Calculated properties

Within r2SCAN meta-GGA, Au2Ba8IrPt (P2/m, monoclinic) is found to have a V_zz(Ir) of -5.87 ×10²¹ V/m², a (V_xx − V_yy)/V_zz at the Ir site of 0.05, an Ir NQCC (absolute value) of 116 MHz, a highest ν_NQR(Ir) of 57.9 MHz, a V_zz(Pt) of -9.09 ×10²¹ V/m² and a (V_xx − V_yy)/V_zz at the Pt site of 0.33.
Within r2SCAN meta-GGA, 193Ir Mössbauer spectroscopy of Au3Ir2Ti3 (P-62m, hexagonal) is found to have an Ir Mössbauer ΔE_Q of 0.60 mm/s, a V_zz(Ir) of 3.91 ×10²¹ V/m² and a (V_xx − V_yy)/V_zz at the Ir site of 0.00.
Within r²SCAN+rVV10 with HSE06 band edges, a fluorine-for-selenium substitution in Ge4Se3Te (R3m, rhombohedral) (optimal growth conditions for forming the defect) (remark: further charges may be stable) is found to have an E_f(q = +1, E_F = E_VBM) of 1.48 eV and an E_f(q = 0, E_F = E_VBM) of 1.84 eV.
the PbI2/PtTeS vdW heterojunction was studied in r²SCAN+rVV10, where its interlayer dipole step equals -0.223 eV.
Within HSE06 + SOC, Ag2GeO3 (silver metagermanate) (P212121, orthorhombic) is found to have a Seebeck tensor component S_aa at 600 K without doping of -694 uV/K, an intrinsic b-axis thermopower at 600 K of -804 uV/K and an intrinsic Seebeck coefficient along the c axis at 600 K of -942 uV/K.
Within r²SCAN with HSE06 band edges, an oxygen antisite on the fluorine site in F2Ge2Ho3LiO8 (C2/c, monoclinic) (optimal growth conditions for forming the defect) is found to have a midgap formation energy of 0.45 eV.
Within r²SCAN + SOC, MoCrRh2 (I4/mmm) is found to have a magnetic anisotropy energy density of 2.52 MJ/m³ and a MAE of 0.88 meV per magnetic atom.
Within r2SCAN meta-GGA, CuGa2Sr8 (C2/m, monoclinic) is found to have a Ga NQCC (absolute value) of 20.9 MHz and a highest ν_NQR(Ga) of 11.2 MHz.
In0.375Ga0.625P0.3125Sb0.6875/Cd0.5Mg0.5Se0.6875Te0.3125 on InAs(110) was studied in HSE06 + SOC (remark: this method failed a lab check: barrier for electrons), where its band offset CBM(Cd0.5Mg0.5Se0.6875Te0.3125) − CBM(In0.375Ga0.625P0.3125Sb0.6875) equals 0.227 eV.
Electrons as charge carriers in CoCuPtS4 (Imma, orthorhombic) was studied in HSE06 + SOC, where its Seebeck coefficient (1e+18 cm⁻³ doping, 900 K) equals -676 uV/K, its Seebeck coefficient (1e+19 cm⁻³ doping, 900 K) equals -495 uV/K, its Seebeck coefficient (1e+20 cm⁻³ doping, 900 K) equals -302 uV/K and its Seebeck coefficient (1e+21 cm⁻³ doping, 900 K) equals -136 uV/K.
AuCl5Cs2 (I4mm, tetragonal) was studied in r²SCAN+rVV10, where its Au NQCC (absolute value) equals 146 MHz and its highest ν_NQR(Au) equals 72.8 MHz.
Within HSE06 hybrid DFT, a fluorine-for-oxygen substitution next to a nitrogen-for-oxygen substitution in α-quartz silicon(IV) oxide (P3221, trigonal) (remark: F_O–N_O(0) is lower with its parts further apart) is found to have a net magnetic moment of the defect with charge 0 of 0 μB.
Within r²SCAN + SOC, CuFe6Ni5 (Cmmm, orthorhombic) is found to have a magnetic anisotropy energy density of 0.45 MJ/m³, a MAE of 0.034 meV per magnetic atom, an anisotropy field of 0.63 T, a magnetic hardness parameter √(K/(μ₀M_s²)) of 0.42 and a theoretical limit of the magnetic energy product (BH)_max of 581 kJ/m³.
Within r2SCAN meta-GGA, YRhAu2 (P4/mmm) is found to have an Au NQCC (absolute value) of 167 MHz and a highest ν_NQR(Au) of 95.8 MHz.
Within HSE06 hybrid DFT, the nitrogen vacancy in glassy SiN1.333 (averaged over sites) (remark: this method failed its lab check in oxides; a learned potential made the glass; the carrier often lies away from the defect) is found to have an E(+/2+) - E_VBM of 0.15 eV and an E_CBM - E(+/2+) of 4.06 eV.
glassy Si30.8La8.7O32.1N28.4 was studied in r²SCAN+U with HSE06's shift (remark: a learned potential made the glass), where its calculated Tauc bandgap E_g equals 4.731 eV and its refractive index at a wavelength of 633 nm equals 1.885.
Within r2SCAN meta-GGA, KYHg2F8 (Pmmm) is found to have a V_zz(Hg) of 4.47 ×10²¹ V/m², a (V_xx − V_yy)/V_zz at the Hg site of 0.89, a Hg NQCC (absolute value) of 41.8 MHz and a highest ν_NQR(Hg) of 23.5 MHz.
Cd3O4Zn (P-43m, cubic) was studied in GW (G0W0 from HSE06), where its calculated lowest direct bandgap equals 1.95 eV, its calculated band gap including spin-orbit coupling equals 1.92 eV and its calculated min. direct gap (incl. SOC) equals 1.92 eV. In experiments on Cd3O4Zn (alloy, Fm-3m), the optical gap is 2.8 eV.
Within r²SCAN + SOC, Ni5Pt2Rh5 (C2/m, monoclinic) is found to have a m_orb(Pt) for M ∥ b of 0.080 μB and a local orbital moment on Pt with [0.81 0 1] as the spin quantisation axis of 0.091 μB.
Within r2SCAN meta-GGA, 197Au Mössbauer spectroscopy of AuPdPtY (Pmmm, orthorhombic) is found to have an Au Mössbauer ΔE_Q of -1.49 mm/s, a V_zz(Au) of -12.3 ×10²¹ V/m² and a (V_xx − V_yy)/V_zz at the Au site of 0.96.
Within r²SCAN+rVV10, AuBr3Cs6H2 (C2/m, monoclinic) is found to have a V_zz(Au) of 2.12 ×10²¹ V/m², a (V_xx − V_yy)/V_zz at the Au site of 0.80, an Au NQCC (absolute value) of 28.1 MHz and a highest ν_NQR(Au) of 15.5 MHz.
A potassium-for-barium substitution in Ba5O6Sr (C2/m, monoclinic) (Wyckoff position 4g (0, 0.34, 0), chemical potential limit giving the lowest defect formation energy) was studied in r²SCAN with HSE06 band edges, where its E_f(q = 0, E_F = E_VBM) equals 0.55 eV.
BaLa3O12Ti4 (P1, triclinic) was studied in r²SCAN+U shifted to the HSE06 gap, where its direct optical absorption coefficient α at λ = 589 nm equals 29 per μm.
CdCu2S2Se2Sn (C2, monoclinic) was studied in r2SCAN meta-GGA, where its √⟨u_a²⟩ of Sn at 298 K equals 0.097 Å, its rms vibrational amplitude of Sn in the b direction at 298 K equals 0.101 Å, its rms displacement of Sn along c at 298 K equals 0.101 Å, its √⟨u_a²⟩ of Se at 298 K equals 0.107 Å, its rms vibrational amplitude of Se in the b direction at 298 K equals 0.108 Å and its rms displacement of Se along c at 298 K equals 0.106 Å.